Calculated properties

compound, symmetry, case, method, result, expt.
chromium phosphide (CrP), -, "(100) thin film, roughly 8 angstroms thick", PBEsol, lattice parameter a 3.018 angstrom; length of lattice vector b 5.890 angstrom; average nearest-neighbor distance 2.288 angstrom; vertical distance between the top and bottom atoms 7.032 angstrom, -
antimony telluride (Sb2Te3), R-3m, -, PBE+D3(BJ), lattice parameter a 4.274 angstrom; c-axis length 29.82 angstrom; D_calc 6.614 g cm⁻³; average nearest-neighbor distance 3.035 angstrom; average spacing between adjacent layers 9.939 angstrom, "a = 4.25, c = 30.48 Å (hexagonal), density = 6.5 g/cm³ (300 K)"
SrCu3Sn4O12, Im-3, -, PBE, lattice parameter a 7.802 angstrom, -
Mg2Ti3O8, P6_3mc, -, PBEsol, lattice parameter a 5.903 angstrom; c-axis length 9.355 angstrom, -
Ta3Nb3Ru2C4, P-3m1, "Ge substituting for Ru, 16.7% Ge", PBE, lattice parameter a 3.137 angstrom; c-axis length 18.56 angstrom; average distance from the dopant site to its 12 nearest neighbors 2.976 angstrom; relative change in volume per atom 0.480 %, -
ordered GaSe0.75S0.25, P3m1, "Sn at the Ga position (Sn_Ga) (site 3 of 4), 1/16 substitution", PBE+D3(BJ), lattice parameter a 3.758 angstrom; c-axis length 15.78 angstrom; average distance from the dopant site to its 4 nearest neighbors 2.639 angstrom; relative change in volume per atom 0.645 %, -
ordered AlSe0.25S0.75, P3m1, -, PBE+D3(BJ), lattice parameter a 3.589 angstrom; c-axis length 15.89 angstrom, -
RuNiGe2, Pmn2_1, -, PBE, lattice parameter a 3.189 angstrom; length of lattice vector b 5.649 angstrom; c-axis length 6.416 angstrom; D_calc 8.764 g cm⁻³; average nearest-neighbor distance 2.424 angstrom; closest atom–atom distance 2.412 angstrom, -
ordered InP0.5As0.5, P3m1, -, PBE, lattice parameter a 4.284 angstrom; c-axis length 7.044 angstrom; D_calc 4.975 g cm⁻³; average nearest-neighbor distance 2.610 angstrom; mean In–neighbor distance (4 nearest neighbors) 2.630 angstrom, -
Ga5AlP3Sb3, P3m1, -, PBE, lattice parameter a 4.128 angstrom; c-axis length 20.46 angstrom, -
BaHgPb, C2/m, "Sr at the Ba position (Sr_Ba), 12.5% Sr-doped", PBEsol, lattice parameter a 11.98 angstrom; length of lattice vector b 5.224 angstrom; c-axis length 8.373 angstrom; average distance from the dopant site to its 16 nearest neighbors 3.820 angstrom; relative change in volume per atom -0.879 %, -
ordered Ta0.5Nb0.5C, P-6m2, "B at the C position (B_C) (next to 6 Ta), 1/16 substitution", PBE, lattice parameter a 3.150 angstrom; c-axis length 10.76 angstrom; average distance from the dopant site to its 6 nearest neighbors 2.339 angstrom; relative change in volume per atom 0.629 %, -
alumina (Al2O3), R3m, "N at the O position (N_O) (site 2 of 3), 16.7% N doping, -2% biaxial strain in the (0001) plane", PBE, lattice parameter a 2.980 angstrom; average distance from the dopant site to its 4 nearest neighbors 2.058 angstrom, -
Mg2CdZnO4, P4mm, "Al at the Zn position (Al_Zn), 1/4 substitution", PBE, lattice parameter a 3.057 angstrom; c-axis length 9.680 angstrom; average distance from the dopant site to its 5 nearest neighbors 1.919 angstrom; relative change in volume per atom 2.466 %, -
orthorhombic tin monosulfide, Pnma, "Br at the S position (Br_S), doped at 1 in 16, biaxially strained by +2.4% in the (100) plane", rVV10, lattice parameter a 11.42 angstrom; length of lattice vector b 4.162 angstrom; c-axis length 4.541 angstrom; average distance from the dopant site to its 3 nearest neighbors 3.080 angstrom; relative change in volume per atom 0.751 %, -
Ru2CoNi, Pmmm, -, PBEsol, lattice parameter a 2.569 angstrom; length of lattice vector b 3.605 angstrom; c-axis length 5.128 angstrom; D_calc 11.18 g cm⁻³; average nearest-neighbor distance 2.551 angstrom; closest atom–atom distance 2.545 angstrom, -
ordered In0.5Ga1.5O3, R3, -, PBE, lattice parameter a 5.189 angstrom; c-axis length 13.87 angstrom; D_calc 6.469 g cm⁻³; average nearest-neighbor distance 1.975 angstrom; mean Ga–neighbor distance (6 nearest neighbors) 2.041 angstrom, -
lead titanate (PbTiO3), P-1, -, PBE, lattice parameter a 3.798 angstrom; length of lattice vector b 9.165 angstrom; c-axis length 9.166 angstrom, -
silicon-II, -, -, PBEsol, lattice parameter a 4.769 angstrom; c-axis length 2.643 angstrom; D_calc 3.104 g cm⁻³; average nearest-neighbor distance 2.474 angstrom; closest atom–atom distance 2.474 angstrom, "Si (diamond, Fd-3m): density = 2.34 g/cm³ (theoretical (fully dense))"
bismuth oxytelluride (Bi2O2Te), I4/mmm, -, PBEsol, lattice parameter a 3.972 angstrom; c-axis length 12.63 angstrom; D_calc 9.626 g cm⁻³; average nearest-neighbor distance 2.552 angstrom; closest atom–atom distance 2.339 angstrom, "a = 3.98, c = 12.7 Å (tetragonal layered)"
AuInGa, F-43m, "Zn at the In position (Zn_In), 1/8 substitution", PBEsol, lattice parameter a 6.301 angstrom; average distance from the dopant site to its 4 nearest neighbors 2.625 angstrom; relative change in volume per atom -1.644 %, -
B2NP, R3m, "Ge at the B position (Ge_B) (next to 1 N), 1/26 substitution", r²SCAN, lattice parameter a 2.933 angstrom; c-axis length 14.56 angstrom; d_avg (doped site to nearest atom) 1.846 angstrom; relative change in volume per atom 2.736 %, -
BeTa3Ga, Cmmm, -, PBEsol, lattice parameter a 9.450 angstrom; length of lattice vector b 9.452 angstrom; c-axis length 3.363 angstrom; D_calc 13.74 g cm⁻³; average nearest-neighbor distance 2.433 angstrom; nearest-neighbor distance averaged over Be atoms 2.160 angstrom, -
ScS, Immm, under -0.75% of biaxial strain in the (110) plane, PBEsol, lattice parameter a 3.616 angstrom; length of lattice vector b 3.667 angstrom; c-axis length 5.114 angstrom, -